DFT results

With PBE+D3(BJ), we obtain for AgO4I in I-42m a cell parameter a of 5.219 Å and a mass density of 5.052 g/cm^3. In experiments on AgO4I (I41/a), the density is 5.57 g/cm³.

Calculations on AlB2As3 in P-3m1 (at 1 GPa) with PBE+D3(BJ) yield a cell parameter a of 3.351 Å, a c-axis lattice parameter of 19.62 Å, a mass density of 4.760 g/cm^3, a mean distance to the closest neighbouring atom of 2.076 Å, a shortest Al–neighbor distance in the first coordination shell of 2.109 Å and a maximum first-shell Al–neighbour separation r_max of 2.109 Å.

With DFT (PBEsol), we obtain for Ti6Ni7Ga16 in Fm-3m (at 1.5 GPa) a cell parameter a of 11.67 Å, a mass density of 7.579 g/cm^3, a mean distance to the closest neighbouring atom of 2.463 Å, a shortest Ni–neighbor distance in the first coordination shell of 2.403 Å, a maximum first-shell Ni–neighbour separation r_max of 2.542 Å and a relative change in volume ΔV/V_0 of -1.050 %.

Calculations on IrNiGe2 in Pmn21 (+1% biaxial strain in the (001) plane) with DFT (PBE) yield a cell parameter a of 3.665 Å, a lattice parameter b of 5.443 Å, a c-axis lattice parameter of 6.077 Å, a mass density of 10.85 g/cm^3, a mean distance to the closest neighbouring atom of 2.434 Å and a shortest Ir–neighbor distance in the first coordination shell of 2.436 Å.

With PBE+U, we obtain for RbAlVO4 in Cm a cell parameter a of 11.08 Å, a lattice parameter b of 9.085 Å, a c-axis lattice parameter of 5.580 Å and a conventional unit-cell parameter β of 118.0 degrees.

Calculations on Cd2TeSe in P-4m2 (-2.4% biaxial strain in the (110) plane) with r2SCAN meta-GGA yield a cell parameter a of 4.516 Å, a c-axis lattice parameter of 6.173 Å, a mass density of 5.700 g/cm^3, a mean distance to the closest neighbouring atom of 2.704 Å, a shortest Se–neighbor distance in the first coordination shell of 2.672 Å and a maximum first-shell Se–neighbour separation r_max of 2.672 Å.

With DFT (PBE), we obtain for Tl2Ga2SeTe3 in Fmm2 (at 4.5 GPa) a cell parameter a of 6.617 Å, a lattice parameter b of 11.36 Å, a c-axis lattice parameter of 11.49 Å, a mass density of 7.767 g/cm^3, a mean distance to the closest neighbouring atom of 2.743 Å and a ⟨d_NN⟩ (Tl site, 10-fold coordination) of 3.389 Å.

Calculations on Hf5MnSn3 in P63/mcm with DFT (PBE) yield a cell parameter a of 8.637 Å and a c-axis lattice parameter of 5.783 Å.

With r2SCAN meta-GGA, we obtain for ZrTa2NbN4 in Cmmm (at 4.5 GPa) a cell parameter a of 6.240 Å, a lattice parameter b of 8.844 Å, a c-axis lattice parameter of 3.144 Å, a mass density of 11.53 g/cm^3, a mean distance to the closest neighbouring atom of 2.206 Å and a shortest N–neighbor distance in the first coordination shell of 2.197 Å.

With PBE+D3(BJ), we obtain for BiSb3Se2Te4 in Pm a cell parameter a of 7.319 Å, a lattice parameter b of 4.221 Å, a c-axis lattice parameter of 10.06 Å, a mass density of 6.847 g/cm^3, a mean distance to the closest neighbouring atom of 2.948 Å and a conventional unit-cell parameter β of 104.0 degrees.

With DFT (PBEsol), we obtain for YP2 in P6/mmm a cell parameter a of 4.120 Å, a c-axis lattice parameter of 3.693 Å, a mass density of 4.614 g/cm^3 and a mean distance to the closest neighbouring atom of 2.590 Å.

Calculations on ZrNb5N6 in R32 with r2SCAN meta-GGA yield a cell parameter a of 5.200 Å, a c-axis lattice parameter of 16.70 Å, a mass density of 8.149 g/cm^3, a mean distance to the closest neighbouring atom of 2.200 Å, a shortest Nb–neighbor distance in the first coordination shell of 2.187 Å and a maximum first-shell Nb–neighbour separation r_max of 2.230 Å.

Calculations on TlPbI3 in Pm-3m (at 2 GPa) with DFT-LDA yield a cell parameter a of 5.905 Å, a mass density of 6.390 g/cm^3, a mean distance to the closest neighbouring atom of 3.197 Å and a ⟨d_NN⟩ (Tl site, 12-fold coordination) of 4.175 Å. In the lab, TlPbI3 (Cmcm) at ambient pressure shows a density of 6.6 g/cm³ (measured density).

Calculations on PtWSe4 in P2/m (at 4 GPa) with rev-vdW-DF2 yield a cell parameter a of 5.278 Å, a lattice parameter b of 3.493 Å, a c-axis lattice parameter of 6.536 Å, a mass density of 9.579 g/cm^3, a mean distance to the closest neighbouring atom of 2.524 Å and a shortest Se–neighbor distance in the first coordination shell of 2.513 Å.

Calculations on antiperovskite Sc3InB in Pm-3m (at 6 GPa) with r2SCAN meta-GGA yield a cell parameter a of 4.588 Å, a mass density of 4.479 g/cm^3, a mean distance to the closest neighbouring atom of 2.484 Å, a shortest B–neighbor distance in the first coordination shell of 2.294 Å, a maximum first-shell B–neighbour separation r_max of 2.294 Å and a relative change in volume ΔV/V_0 of -6.245 %. Experiment gives Sc3InB (Pm-3m) at ambient pressure a = 4.56 Å (diffraction).

With PBE+D3(BJ), we obtain for Zr2Sn2SSe7 in Cm a cell parameter a of 24.46 Å, a lattice parameter b of 3.746 Å, a c-axis lattice parameter of 6.681 Å, a mass density of 5.617 g/cm^3, a mean distance to the closest neighbouring atom of 2.663 Å and a conventional unit-cell parameter β of 104.0 degrees.